First-principles data

NiPrSi [#129]
functional: SevenNet-0 (machine-learned potential)
lowest zone-center optical phonon frequency (negative if imaginary): 43.69 cm-1

BrIO4Pb2Sb2 [#6]
functional: PBEsol
volume per atom: 22.9 Å3/atom

NiTi2 [#139]
functional: MS2
density of states within about 0.2 eV of the Fermi energy: 0.703 states/eV per atom
mean Fermi velocity ⟨v_F⟩: 3.749 10⁵ m/s

ordered SnSe0.25S0.75 [#8]
functional: CHGNet 0.3.0 (machine-learned potential)
volume per atom: 31.5 Å3/atom

NbAuAl [I4mm]
functional: r²SCAN
bulk resistivity at room temperature: 39.3 μΩ·cm

PdTa [#129], -1.5% isotropic strain within the (001) plane
functional: PET-OMat-S (machine-learned potential)
lowest zone-center optical phonon frequency (negative if imaginary): 123.6 cm-1

C3SiSn [#166]
functional: r2SCAN-L
remark: doubtful: it includes the strain energy of another functional's geometry
formation energy per atom: 0.77 eV/atom

Sc2Te3 [#11]
functional: revTPSS
remark: doubtful: it includes the strain energy of another functional's geometry
formation energy per atom: -1.28 eV/atom

AgGaNiSr [#160]
functional: HSE06
calculated bandgap energy: 0.00 eV

Al2InP2Sb [#156], +2.4% isotropic strain within the (0001) plane
functional: r²SCAN
relative change in the (0001) interplanar spacing: -1.151 %

Fe3Ta2V [#166]
functional: r2SCAN-L
remark: doubtful
density of states within about 0.4 eV of the Fermi energy: 1.102 states/eV per atom
spin polarisation in the vicinity of the Fermi level: -7.66 %
max. atomic spin moment m_s: 1.643 μB

AlGaMgSSeTe2 [#1], +0.5% isotropic strain within the (010) plane
functional: HSE06
calculated bandgap energy: 2.63 eV

Mg3HgTe4 [Pm]
functional: HSE06
calculated direct band gap: 1.863 eV

FePt2Hg [P4/mmm], on the lattice of FePt2Zn
functional: HSE06
lowest zone-center optical phonon frequency (negative if imaginary): 90.27 cm-1

Ge4Se4SnTe [#160], +0.75% isotropic strain within the (0001) plane
functional: HSE06
volume per atom: 25.2 Å3/atom

InAl2NP2 [Imm2], +3% biaxial strain in the (001) plane, other dimensions held
functional: LDA
strain energy: 21.29 meV/atom
average of the two in-plane principal stresses (tension taken as positive): 6.090 GPa

HfO4Sn [#15]
functional: PBEsol
lowest zone-center optical phonon frequency (negative if imaginary): 112.3 cm-1
average high-frequency dielectric constant: 5.034
zero-frequency electronic refractive index (directional average): 2.244

ordered Na2Se0.5S0.5 [#123]
functional: GW (G0W0 from r2SCAN)
calculated bandgap energy: 4.09 eV

Br4IIn4Tl [#44]
functional: PBEsol
mean Br–neighbor distance (6 nearest neighbors): 3.268 Å

tetragonal scheelite BiO4V
functional: HSE06
calculated bandgap energy: 3.29 eV

PbSi2 [P2/m]
functional: HSE06
calculated bandgap energy: 0.00 eV

AlAsInP [#8]
functional: evGW@r2SCAN
calculated direct band gap: 2.113 eV

Zr2VMo [R-3m]
functional: HSE06
formation energy per atom: -0.08 eV/atom

NaYSeTe [I212121], +0.8% biaxial strain in the (001) plane
functional: PBEsol
volume per atom: 31.5 Å3/atom

Co2NiW [#123], at the lattice parameters of TiCo2Ni
functional: WC
density of states within about 0.2 eV of the Fermi energy: 0.660 states/eV per atom
mean Fermi velocity ⟨v_F⟩: 2.317 10⁵ m/s
max. atomic spin moment m_s: 0.000 μB

CaSc2Rh3 [P4/mmm], on the lattice of CaSc2Pt3
functional: optB88-vdW
calculated bandgap energy: 0.00 eV

Ba2Lu2O5 [#123]
functional: PBEsol
volume per atom: 16.8 Å3/atom

CoInZnZr [#216]
functional: r2SCAN-L
density of states within about 0.2 eV of the Fermi energy: 0.391 states/eV per atom
mean Fermi velocity ⟨v_F⟩: 1.844 10⁵ m/s

WP2 [Cmc21], -2% biaxial strain in the (001) plane
functional: PBEsol
lowest zone-center optical phonon frequency (negative if imaginary): 170.2 cm-1

I4MgRb2 [#139]
functional: HSE12
calculated bandgap energy: 3.81 eV

NiAs-type AlAs, +2% [0001] uniaxial strain
functional: SCAN
volume per atom: 18.2 Å3/atom
experiment: unstrained AlAs (F-43m): volume 22.67 Å³/atom (diffraction)

CaO8SrW2 [#82]
functional: AM05
directional harmonic mean hole mass ⟨1/m_h*⟩⁻¹: 2.354 m_0